Calculated properties

compound & space group & method & volume [Å³/atom] & experimental value \\
\hline
rutile chromium dioxide & - & MACE-MPA-0 (machine-learned potential) & 10 & volume 9.50 Å³/atom (diffraction) \\
lithium metal & R$\bar{3}$m & DFT (PBEsol) & 20 & Li (Im-3m): volume 21.61 Å³/atom (293 K, diffraction) \\